Computed values

r²SCAN predicts that the (103) surface plane of ZrMnAl (space group Imma, #74) has a surface energy of 1.90 J/m².

r²SCAN gives the (210) surface plane of Cs₁₃LiMgGe₁₆ (space group P2₁/c, #14) (remark: may be polar) a surface energy of 0.26 J/m².

GGA-PBEsol predicts that the (211) surface plane of KBa₇Sc₄Nb₄O₂₄ (space group P4̄3m, #215) has a surface energy of 1.23 J/m².

r²SCAN+rVV10 gives the (0001) surface plane of AsS₃ (space group R3̄c, #167) a surface energy of 0.09 J/m².

r²SCAN gives the (10-10) surface of LiPb3SiS4Br3 (space group P63) a surface energy of 0.20 J/m².

r²SCAN predicts that the (311̄) surface plane of Y₂Sc₃O₇ (space group C2/m, #12) has a surface energy of 1.23 J/m².

r²SCAN predicts that the (111̄) surface plane of Li₄Sr₂CaGe₂N₆ (space group Cm, #8) (remark: may be polar) has a surface energy of 1.01 J/m².

r²SCAN gives the (210) surface of Na (space group P42/mnm) a surface energy of 0.25 J/m². Experimentally, Na (Im-3m) has a mean surface energy of 0.234 J/m² (estimated from the liquid's surface energy at the melting point).

r²SCAN predicts that the (110) surface of ThSiSeS3 (space group C2) has a surface energy of 0.40 J/m².

r²SCAN predicts that the (10-10) surface of NaLiTlMgSbSe4 (space group P63mc) has a surface energy of 0.36 J/m².

r²SCAN+rVV10 predicts that the (114) surface plane of Mg₂SnTe₄ (space group I4̄, #82) (remark: may be polar) has a surface energy of 0.54 J/m².

r²SCAN gives the (100) surface of PaVO5 (space group Pbcm) a surface energy of 0.83 J/m².